Crystal  Symmetry  System  Theory  Computed smallest direct gap [eV]  measured
BaPb3S4  Cmmm  -  DFT-HSE06  1.417  -
LaGeNO2  Imma  -  DFT-r2SCAN  1.446  -
wurtz-kesterite Cu2ZnSiS4  -  +0.75% biaxial strain parallel to (001)  BEEF-vdW  1.804  unstrained Cu2ZnSiS4 (wurtz-stannite, Pmn21): smallest direct gap = 3.39 eV (single crystal, E perpendicular to c, extrapolated to 0 K, piezoreflectance)
Mg3CdZn2O6  P3m1  -  DFT (LDA)  0.575  -
Ba3SSe2  P-3m1  -  TASK  3.721  -
ZrRhSb  F-43m  +1.5% biaxial strain in the (110) plane, other dimensions held  DFT-HSE06  2.356  -
K2SnBrI3  Immm  -  DFT (LDA)  0.863  -
SrZnO2  Pnma  under 4 GPa pressure  DFT-HSE06  3.998  SrZnO2 (Pnma): band gap = 3.95 eV (nanostructure, optical absorption edge)